First-principles data

Calculations on rubidium bromide in Fm-3m, no. 225 (lattice fixed to that of RbCl) with B3LYP yield a calculated lowest direct bandgap of 6.353 eV. Experimentally, unstrained RbBr (rocksalt, Fm-3m) has a band gap of 7.4 eV.
With GW (G0W0@LDA), we obtain for KF in Fm-3m a calculated lowest direct bandgap of 10.20 eV. When it is measured, the band gap is 10.7 eV (rocksalt).
With GLLB-SC, we obtain for an isolated sheet of SeTeW a calculated lowest direct bandgap of 1.995 eV.
Calculations on In4SSe2Te in P3m1, no. 156 with LDA (remark: doubtful: the gap is so narrow that the bands may be crossed or inverted) yield a calculated lowest direct bandgap of 0.138 eV.
Calculations on SiO2 in Cc (-1.2% uniaxial strain along [010]) with PBEsol yield a calculated lowest direct bandgap of 5.625 eV. Experiment gives unstrained SiO2 (P42/mnm) an optical gap of 8.75 eV (single crystal, 290 K, optical absorption threshold).
Calculations on Sc2GaAlO6 (scandium gallium aluminum oxide) in Cm, no. 8 (under biaxial strain of +3.6% in the (100) plane, other dimensions fixed) with LDA yield a calculated lowest direct bandgap of 3.277 eV.
Calculations on In2SeS in P-6m2 with HSE06@PBE yield a calculated lowest direct bandgap of 1.198 eV.
With BLYP, we obtain for dipotassium disulfide in P6_3/mmc, no. 194 a calculated lowest direct bandgap of 1.437 eV.
Calculations on GePt2SiTi2 in P-4m2, no. 115 ((001)-plane biaxial strain: +1.6%) with GW (G0W0@PBE) yield a calculated lowest direct bandgap of 1.188 eV.
With HSE06@PBE, we obtain for niobium(V) oxide in Pmmn, no. 59 ((010)-plane biaxial strain: +2.25%) a calculated lowest direct bandgap of 5.024 eV. Experimentally, unstrained Nb2O5 (orthorhombic T-phase, Pbam) has a band gap of 3.42 eV (powder, UV-vis spectroscopy).
With WC, we obtain for cubic SrHfO3 in Pm-3m a calculated lowest direct bandgap of 3.946 eV. As measured, SrHfO3 (Pnma) has a band gap of 6.1 eV (film, spectroscopic ellipsometry).
With HSE06@PBE, we obtain for Hf2LiO6Sb in I-42m, no. 121 (under 4 GPa) a calculated lowest direct bandgap of 2.730 eV.
With PBEsol, we obtain for ScGa2AlN4 (scandium gallium aluminum nitride) in Pm, no. 6 a calculated lowest direct bandgap of 2.624 eV.
Calculations on GaAl2As3 in P3m1 (+1% biaxial strain in the (0001) plane) with GW (G0W0@PBE) yield a calculated lowest direct bandgap of 1.659 eV.
Calculations on Ge5N8Si in Pm, no. 6 (under 20 GPa) with r2SCAN yield a calculated lowest direct bandgap of 3.302 eV.
With PBE0@PBE, we obtain for GaAlN2 (gallium aluminum nitride) in P3m1, no. 156 ((11-20)-plane biaxial strain: -2.4%) a calculated lowest direct bandgap of 4.756 eV.